Calculated properties

In₄Ga₂P₃As₃ (Cm) by DFT-PBEsol -> mean atomic volume 24.8 Å3/atom
β-MnO2 (P42/mnm) by SevenNet-l3i5 (machine-learned potential) -> mean atomic volume 9.7 Å3/atom; vs lab value: volume = 9.21 Å³/atom (diffraction)
TaSeS (P6̄m2) by PBE+D3(BJ) -> mean atomic volume 20.1 Å3/atom
ThGa (Pnma), -1.5% uniaxial strain along [001] by DFT-PBEsol -> mean atomic volume 24.5 Å3/atom; vs lab value: unstrained ThGa (Pnma): volume = 25.58 Å³/atom (diffraction)
InAl2GaAs3Sb (Cm), Cm order with 46% unlike pairs by DFT (r2SCAN) -> mean atomic volume 25.7 Å3/atom
Ho4CoCd (F-43m) by DFT-PBE -> mean atomic volume 24.9 Å3/atom
CuBiNCl (R3m) by DFT (LDA) -> mean atomic volume 16.9 Å3/atom
Ga₃NPSb (P3m1) by PET-MAD-S 1.6 (machine-learned potential) -> mean atomic volume 19.6 Å3/atom